DFT results

EAM (force field) run on L10 NiFe (space group P4/mmm) finished: volume = 11.3 Å³ per atom [experimental value: volume 11.49 Å³/atom (diffraction)]
PET-OMat-S (machine-learned potential) run on TiSi5N8 (space group I-4) finished: volume = 10.3 Å³ per atom
DFT (PBEsol) run on WSiC2 (space group R3m), [0001] axis strained uniaxially by +0.75% finished: volume = 11.6 Å³ per atom
SevenNet-0 (machine-learned potential) run on Hg2AsCl (space group R3m) finished: volume = 31.7 Å³ per atom
DFT (PBEsol) run on NiAuAg6In4 (space group Cm) finished: volume = 17.7 Å³ per atom
DFT (PBE) run on w-BN (space group P6_3mc), [1-100] axis strained uniaxially by +1.2% finished: volume = 6.0 Å³ per atom [experimental value: unstrained BN (F-43m): volume 5.91 Å³/atom (diffraction)]
DFT (r2SCAN) run on ordered Mg0.5Zn0.5O (space group P-4m2), -0.8% (110) biaxial strain finished: volume = 11.8 Å³ per atom
PET-OMAD-S (machine-learned potential) run on BiNbTe4 (space group Imma), +0.5% (010) biaxial strain finished: volume = 32.4 Å³ per atom
DFT (PBEsol) run on TiCrN2 (space group P4/mmm) finished: volume = 8.9 Å³ per atom
SevenNet-0 (machine-learned potential) run on LiO4I (space group I4_1/a) finished: volume = 15.6 Å³ per atom [experimental value: LiO4I (P21/c): volume 14.40 Å³/atom (diffraction)]
DFT (PBE) run on Te2MoSe9 (space group Cmmm) finished: volume = 38.2 Å³ per atom
GFN1-xTB (tight binding) run on ordered Si0.5Ge0.5 (space group P6_3/mmc) finished: volume = 18.6 Å³ per atom
rigid-ion Morse (force field) run on theta-Al2O3 (space group C2/m) finished: volume = 8.9 Å³ per atom [experimental value: volume 9.37 Å³/atom (diffraction)]
PET-OMat-S+D3(BJ) (machine-learned potential) run on In3GaSe4 (space group P3m1), -1% biaxial strain in the (0001) plane finished: volume = 27.8 Å³ per atom
DFT (PBE) run on rock-salt MgO, [110] axis strained uniaxially by -1.5% finished: volume = 9.5 Å³ per atom [experimental value: unstrained MgO (Fm-3m): volume 9.31 Å³/atom (296 K, diffraction)]
DFT (r2SCAN) run on TiMoC2 (space group P4/mmm) finished: volume = 10.2 Å³ per atom
MACE-MPA-0 (machine-learned potential) run on RuCuAl2 (space group Cmme), [100] axis strained uniaxially by +2.4% finished: volume = 13.7 Å³ per atom
MACE-MPA-0 (machine-learned potential) run on HfZrTi2S8 (space group Pmm2) finished: volume = 22.3 Å³ per atom
PET-OMat-S (machine-learned potential) run on V2O5 (space group Pbam) finished: volume = 15.0 Å³ per atom [experimental value: V2O5 (Pmmn): volume 12.65 Å³/atom (diffraction)]
DFT (PBEsol) run on Zn2SnGeO6 (space group R3), +1.5% biaxial strain in the (10-10) plane finished: volume = 10.6 Å³ per atom
DFT (PBE) run on ordered Cd0.5Zn0.5O (space group P3m1), -0.75% (0001) biaxial strain finished: volume = 14.3 Å³ per atom
DFT (PBEsol) run on NbNiSi4 (space group R-3m) finished: volume = 14.6 Å³ per atom
PET-OMat-S (machine-learned potential) run on AgCu3Ni2Sn2 (space group R3m) finished: volume = 14.7 Å³ per atom
PET-OMAD-S (machine-learned potential) run on ZrSe2 (space group Fm-3m) finished: volume = 22.9 Å³ per atom
SevenNet-l3i5 (machine-learned potential) run on Mn3Al (space group I4/mmm) (remark: doubtful: it relaxed to a cell whose proportions differ from the given one's by over 8%) finished: volume = 12.0 Å³ per atom
PET-OMat-S (machine-learned potential) run on CrMoN2 (space group P3m1), [1-100] axis strained uniaxially by -2% finished: volume = 9.1 Å³ per atom
DFT (PBE) run on PbMg5SeTe5 (space group P3m1) finished: volume = 35.0 Å³ per atom
DFT (PBE) run on hcp Re (space group P63/mmc) finished: volume = 14.9 Å³ per atom [experimental value: volume 14.71 Å³/atom (diffraction)]
PBE+U run on CuGaS2 (space group P3m1) finished: volume = 19.6 Å³ per atom [experimental value: CuGaS2 (I-42d): volume 18.72 Å³/atom (diffraction)]
rev-vdW-DF2 run on AlScN2 (space group P4/mmm) finished: volume = 10.1 Å³ per atom
PET-MAD-S 1.6 (machine-learned potential) run on Ti3NiSi4 (space group Pmm2), under an applied pressure of 16 GPa finished: volume = 12.3 Å³ per atom
DFT (PBE) run on Cr4Mn19B2C4 (space group Imm2) finished: volume = 9.8 Å³ per atom